Computed values

Within MS2, a neutral Ni-on-Si antisite in CoNi3Si8 (space group Pm-3m) (24-atom cell, from the pure elements) (remark: doubtful: it includes the strain energy of another functional's geometry) is found to have an E_form of 0.3 eV.

Within DFT (LDA), a sheet of MoReSe4 (space group Cm) (2 layers) is found to have a work function φ of 4.5 eV.

A sulfur substitutional on nitrogen (SN) (site 2 of 7) in Al2 N7 Sc2 Y3 (space group R3m) (on 1 of 21 sublattice sites) was studied in DFT (r2SCAN) (remark: doubtful), where its total magnetization of the cell equals 0.021 μ_B and its maximum site-projected spin moment equals 0.002 μ_B.

B4 MgO (11-20) (film thickness 5.0 Å) was studied in vdW-DF-C09 (remark: doubtful: it includes the strain energy of another functional's geometry), where its γ_surf equals 1.7 J m-2. Measurements on MgO (Fm-3m) find a mean surface energy of 1.2 J/m² (approximate).

Within r2SCAN+D3(BJ)-ATM, ordered Cs2Sn0.5Ge0.5I5.5Cl0.5 (space group Cm) is found to have a formation energy of -1.3 eV per atom.

Ge1 O4 Ti1 (space group Cmmm) was studied in DFT (PBE), where its atomic volume equals 10 Å³/atom.

ilmenite-type CaSnO3 was studied in PBEsol+U, where its atomic volume equals 14 Å³/atom. Experimentally, it has a volume of 13.29 Å³/atom (diffraction).

ordered Ga0.5Al0.5As0.5Sb0.5 (11-20) (space group P3m1) (film thickness 6.3 Å) was studied in DFT (PBEsol) (remark: doubtful: it includes the strain energy of another functional's geometry), where its γ_surf equals 0.6 J m-2.

A neutral Si-on-Al antisite in AlNbCSi (space group R3m) (28-atom cell, from the pure elements) was studied in DFT (PBEsol), where its E_form equals 0.4 eV.

Within DFT (PBE), TaVN2 (space group P-6) is found to have a cell length a of 5.094 Å, a c of 5.687 Å, a density ρ of 10.13 g/cc, a mean nearest-neighbour (NN) spacing of 1.997 Å and an average distance between V and its 3 nearest neighbours of 1.989 Å.

Within DFT (PBE), the (010) surface of Au2O3 (space group Fdd2) (12.8 Å film) is found to have a computed minimum direct energy gap of 0.329 eV.

Fe3 Mn1 Ni2 (space group P4/mmm) was studied in PET-OMat-S (machine-learned potential), where its C44 equals 131.5 GPa and its ν_VRH equals 0.246.

Hf2 Si1 (101) (space group I4/mcm) (film thickness 10.0 Å) was studied in DFT (PBE), where its near-Fermi-level density of states (DOS, window half-width ≈ 0.2 eV) equals 0.619 states/eV per atom.

A neutral hydrogen interstitial (H_i) in Cu1 Ir1 (space group P-6m2) (supercell size: 36 atoms, chemical potential limit: Cu-rich) was studied in PET-OMat-S (machine-learned potential), where its E_form equals 0.3 eV.

Within PET-OMat-S (machine-learned potential), Ru4Rh2CoNiAl8 (space group Cmmm) is found to have an isotropic shear modulus μ (Hill approximation) of 102.0 GPa, a Young's modulus E in the Hill approximation of 258.1 GPa, a highest phonon frequency at q = 0 for the cell used in the calculation of 382.4 1/cm and an alloy formation enthalpy from the Cmmm parent compounds Ru2RhNiAl4 and Ru2RhCoAl4 of 0.858 meV atom⁻¹.

Ca2 N1 (11-20) (space group R-3m) (film thickness 3.6 Å) was studied in PBE+D3(BJ) (remark: doubtful), where its near-Fermi-level density of states (DOS, window half-width ≈ 0.2 eV) equals 0.356 states/eV per atom.